compound, symmetry, system, theory, result, lab value
ordered ZnS0.6Se0.4, R3m, uniaxial [1-100] strain of -1.2%, LDA, cell length a 3.795 Å; lattice parameter c 47.11 Å; density 4.883 g/cm3; average nearest-neighbor distance 2.324 Å; distance from selenium to the closest atom in its first coordination shell 2.373 Å; longest Se–neighbour distance in the first coordination sphere 2.413 Å, -
ordered Cd0.5Zn0.5O, P4/mmm, -, PBE, cell length a 3.241 Å; lattice parameter c 4.567 Å; density 7.260 g/cm3; average nearest-neighbor distance 2.284 Å; shortest interatomic distance involving Cd 2.284 Å, -
ordered Sc0.8Al0.2N, C2/m, -, PBEsol, cell length a 10.29 Å; b lattice parameter 3.107 Å; lattice parameter c 7.608 Å; density 4.328 g/cm3; average nearest-neighbor distance 2.169 Å; conventional-cell β 119.2 °, -
hcp Ti, -, under biaxial strain of +0.8% in the (0001) plane, PBEsol, cell length a 2.920 Å; lattice parameter c 4.546 Å; density 4.736 g/cm3; average nearest-neighbor distance 2.830 Å; distance from titanium to the closest atom in its first coordination shell 2.830 Å; longest Ti–neighbour distance in the first coordination sphere 2.920 Å, "unstrained Ti (P63/mmc): density 4.5 g/cm³ (298 K); unstrained Ti (hcp (A3), P63/mmc): a = 2.95, c = 4.7 Å"
NaCaO2, P4/mmm, -, PBEsol, cell length a 3.363 Å; lattice parameter c 4.716 Å; density 2.959 g/cm3; average nearest-neighbor distance 2.358 Å, -
Ni2PtCo, P2/m, -, PBEsol, cell length a 4.376 Å; b lattice parameter 2.592 Å; lattice parameter c 4.390 Å; density 13.11 g/cm3; average nearest-neighbor distance 2.542 Å; conventional-cell β 109.1 °, -
moschelite (HgI), I4/mmm, -, r2SCAN+D3(BJ), cell length a 4.933 Å; lattice parameter c 11.77 Å; density 7.593 g/cm3; average nearest-neighbor distance 2.697 Å, "a = 4.933, c = 11.633 Å (D3_1 type), density 7.7 g/cm³ (tetragonal, 298 K)"
In8SeS4Te3, Cmm2, uniaxial [001] strain of -0.75%, PBEsol, cell length a 6.776 Å; b lattice parameter 11.44 Å; lattice parameter c 11.12 Å; density 5.810 g/cm3; average nearest-neighbor distance 2.759 Å; distance from indium to the closest atom in its first coordination shell 2.499 Å, -
Fe3Mn3Ge2, P-6m2, -, PBEsol, cell length a 5.086 Å; lattice parameter c 4.083 Å; density 8.670 g/cm3; average nearest-neighbor distance 2.474 Å; distance from manganese to the closest atom in its first coordination shell 2.441 Å; longest Mn–neighbour distance in the first coordination sphere 2.646 Å, -
MoSn3S8, R-3m, +1.2% biaxial strain in the (0001) plane, r2SCAN, cell length a 7.486 Å; lattice parameter c 17.59 Å; density 4.134 g/cm3; average nearest-neighbor distance 2.502 Å; distance from tin to the closest atom in its first coordination shell 2.594 Å; longest Sn–neighbour distance in the first coordination sphere 2.613 Å, -
Sc2InYO6, R32, under 4 GPa pressure, PBEsol, cell length a 5.526 Å; lattice parameter c 13.52 Å; density 5.427 g/cm3; average nearest-neighbor distance 2.055 Å; distance from yttrium to the closest atom in its first coordination shell 2.132 Å; longest Y–neighbour distance in the first coordination sphere 2.132 Å, -
Li3VO4, Pmn21, -1.6% uniaxial strain along [010], PBE, cell length a 6.383 Å; b lattice parameter 5.385 Å; lattice parameter c 5.023 Å; density 2.611 g/cm3; average nearest-neighbor distance 1.819 Å; distance from vanadium to the closest atom in its first coordination shell 1.726 Å, "Li3VO4 (Pmn21): a = 6.336, b = 5.456, c = 4.96 Å (powder X-ray diffraction, on the paper's own axes)"